Simulation summary

BaPdAg2 (R-3m) by r2SCAN+SOC => formation energy from the elements -0.27 eV atom⁻¹
Sc4IrZn3 (P4/mmm) by GGA-PBEsol (remark: without LO-TO splitting) => ω_max(Γ) 265 cm^-1
Ti2TaIr (P4_2/mmc) by HSE06 => D(E) averaged from about 0.2 eV below to about 0.2 eV above E_F 0.749 states/eV per atom
TiSnPtS6 (P3m1) by r2SCAN+D3(BJ) => a-axis lattice constant 3.542 Å, lattice constant c 16.90 Å, D_calc 5.010 g cm⁻³, mean nearest-neighbour distance 2.458 Å, shortest S–neighbor distance in the first coordination shell 2.386 Å, longest S–neighbour distance in the first coordination sphere 2.538 Å
Ca4YScS6 (C2/m) by BEEF-vdW => formation energy from the elements -2.13 eV atom⁻¹
PtS2Cl2 (C2/m) by rVV10 => m_e* 1.08 m0
SrCa3Ge2O8 (Pm) by LDA => average volume per atom 11.9 Å³ per atom
Ca2MgAl2Se6 (P1) by r²SCAN (remark: doubtful) => hole effective mass (harmonic mean over directions) 1.819 m0
Ir2Co4AlGa5 (I4/mmm) by PBEsol+SOC => D(E) averaged from about 0.4 eV below to about 0.4 eV above E_F 0.472 states/eV per atom, largest single-site spin moment (m_max) 0.266 μB, highest atom-resolved orbital moment m_L in absolute value 0.017 μB
AgTeF6 (Fm-3m) by r²SCAN => a-axis lattice constant 8.602 Å, D_calc 3.647 g cm⁻³, mean nearest-neighbour distance 2.028 Å
La6CuAuGa4 (I4/mmm) by r2SCAN+SOC => average volume per atom 26.5 Å³ per atom
Ba6SeSTe4 (C2/m) by GGA-PBEsol => static dielectric constant 13.7
RhGe2 (Pnnm) by optPBE-vdW => formation energy from the elements -0.27 eV atom⁻¹
Pb5S2Se2Te (R3m) by r²SCAN => formation energy from the elements -0.64 eV atom⁻¹
Sr2Zn3Ge (Pmm2) by PET-OMat-S (machine-learned potential) => bulk modulus K 37 GPa
Li2MgGeTe4 (I-4) by GGA-PBEsol => hole effective mass (harmonic mean over directions) 0.375 m0, G_VRH 8.86 GPa, E_Hill 23.91 GPa, single-crystal elastic constant C11 34.15 GPa, single-crystal elastic constant C12 20.44 GPa
YScCu2O4 (P-3m1) by r2SCAN+D3(BJ) => average volume per atom 13.9 Å³ per atom
K2CdBr2Cl2 (C2/m) by GGA-PBEsol => theoretical E_g 3.21 eV
Cd3Hg2S4Te (R3m) by PET-MAD-S 1.6 (machine-learned potential) (remark: without LO-TO splitting) => ω_max(Γ) 289 cm^-1
SrIrO6I (P312) by DD-RSH-CAM => theoretical E_g 3.98 eV
hexagonal vanadium diboride, applied [0001]–[1-100] shear of +3% by GGA-PBEsol (remark: without LO-TO splitting) => ω_max(Γ) 946 cm^-1
Ga2O (P63mc) by WC => D(E) averaged from about 0.2 eV below to about 0.2 eV above E_F 0.135 states/eV per atom
InGa4P2Bi3 (R3m) by PET-MAD-S 1.6 (machine-learned potential) => lowest optical-branch frequency at the BZ center (negative for an imaginary mode) 28.53 cm^-1
BaAgP (I4_1md) by r²SCAN => average volume per atom 26.1 Å³ per atom; vs measured: BaAgP (P63/mmc): volume = 25.76 Å³/atom (diffraction)
Cs2Pb2I2Cl3Br (Amm2) by GGA-PBEsol => m_e* 0.18 m0
MgScIrPt (P4mm) by TM => D(E) averaged from about 0.2 eV below to about 0.2 eV above E_F 0.281 states/eV per atom, Drude ħω_p (rms average over x, y and z) 3.355 eV, in-plane Drude plasma frequency 3.073 eV, unscreened plasma frequency along c 3.856 eV, directionally averaged resistivity–mean free path product 26.88 10⁻¹⁶ Ω m², in-plane ρλ product 33.32 10⁻¹⁶ Ω m²
B7NSb6 (I-4m2) by r²SCAN => average volume per atom 16.3 Å³ per atom
Hg4SnS4Te (R3m) by HSE06 => theoretical E_g 0.00 eV
NaCdSb (P6_3/mmc) by rSCAN => theoretical E_g 0.44 eV
CsRb5Au2Br4 (C2/m), -0.5% biaxial strain in the (001) plane by r²SCAN (remark: without LO-TO splitting) => ω_max(Γ) 91 cm^-1
SrZnSi (I4_1md) by OFR2 (remark: doubtful: it includes the strain energy of another functional's geometry) => formation energy from the elements -0.42 eV atom⁻¹
strontium hexafluoroplumbate(IV) (R-3), applied [1-100]–[11-20] shear of +6.75% by HSE06+BSE => E_b (lowest direct exciton) 3.305 eV, photon energy of the first optically allowed exciton resonance 3.401 eV, n at 589 nm including e–h interaction 1.530